Computed values

Q: What does DFT-PBE give for h-TiAl₂ (-2.4% (001) biaxial strain)?
A: The lattice parameter along the a axis is 3.839 Å, the length of lattice vector b is 11.86 Å, the c-axis length is 4.076 Å, the D_calc is 3.643 g/cm3, the nearest-neighbor distance averaged over all atoms is 2.688 Å and the shortest Ti nearest-neighbour distance is 2.677 Å.
In the lab, TiAl2 (Cmmm) shows a = 3.959, b = 12.094 Å (diffraction, on the paper's own axes). In the lab, unstrained TiAl2 (I41/amd) shows a density of 3.512 g/cm³ (X-ray density).

Task: estimate the DFT (r2SCAN) result for BaSrRuTiO6 (I-4m2).
Answer: magnetic moment per atom 0.20 Bohr magnetons per atom

Q: What does DFT-PBE give for a two-dimensional (2D) nanosheet of Cl2 Cu1 (under an in-plane biaxial strain of +0.5%) (remark: doubtful)?
A: The average DOS within approximately ±0.2 eV of the Fermi level is 1.041 states/eV per atom.

Task: estimate the PET-OMat-S (machine-learned potential) result for Cd3F2Br4 (I4/mmm).
Answer: mean atomic volume 31.7 Å^3/atom

Q: What does DFT-PBEsol give for ordered Cd₀.₂Zn₀.₈S₀.₈Se₀.₂ (R3m, No. 160) (+1.5% (0001) biaxial strain, out-of-plane dimension fixed)?
A: The average electron effective mass is 0.14 m₀.

Task: estimate the DFT (r2SCAN) result for Co1 Ni3 Si8 (Pmmm, No. 47) (+1.5% (001) biaxial strain, out-of-plane dimension fixed).
Answer: strain energy Es 7.088 meV atom⁻¹ and mean biaxial stress (tension positive) 5.870 GPa

Q: What does RPBE+D3 give for a two-dimensional (2D) nanosheet of Bi1 Sb1 Se1 Te2 (remark: doubtful)?
A: The electron affinity (EA) is 4.32 eV.

Task: estimate the GFN1-xTB (tight binding) result for ordered In₀.₅Ga₀.₅P (P3m1, No. 156).
Answer: mean atomic volume 24.1 Å^3/atom

Task: estimate the PET-OMat-S (machine-learned potential) result for As2 Ba1 Ni2 (C2/m, No. 12) (-1.6% (001) biaxial strain).
Answer: mean atomic volume 20.0 Å^3/atom

Task: estimate the DFT-PBEsol result for macedonite (PbTiO₃) (-1% (001) biaxial strain).
Answer: calculated min. direct gap 2.504 eV

Q: What does DFT-PBE give for Hf1 Mo1 O8 Ru2 (P2/m, No. 10) (remark: doubtful: it includes the strain energy of another functional's geometry)?
A: The formation energy from the elements is -1.74 eV per atom.

Q: What does DFT-PBE give for CdZnS2 (P63mc)?
A: The lattice parameter along the a axis is 4.013 Å, the c-axis length is 13.25 Å, the D_calc is 4.349 g/cm3 and the nearest-neighbor distance averaged over all atoms is 2.411 Å.

Q: What does revTPSS give for Al6 Cu2 Ir1 Mn3 (P2/m, No. 10) (under 4.5 GPa pressure)?
A: The average DOS within approximately ±0.4 eV of the Fermi level is 0.433 states/eV per atom, the spin polarization P close to the Fermi level is -15.92 % and the largest atomic spin magnetic moment is 2.189 Bohr magnetons.

Q: What does DFT (LDA) give for Bi1 Br1 Mn2 (P3m1, No. 156)?
A: The magnetic moment per atom is 0.00 Bohr magnetons per atom.

Q: What does PBE+rVV10L give for B2 W₀.₅Mo₀.₅ (Pm3̄m, No. 221) (+0.75% (001) biaxial strain)?
A: The mean atomic volume is 16.0 Å^3/atom.

Task: estimate the DFT (r2SCAN) result for Cl4 Cu1 I2 Sr2 (I4/mmm, No. 139) (under 4.5 GPa pressure) (remark: doubtful).
Answer: mean atomic volume 28.2 Å^3/atom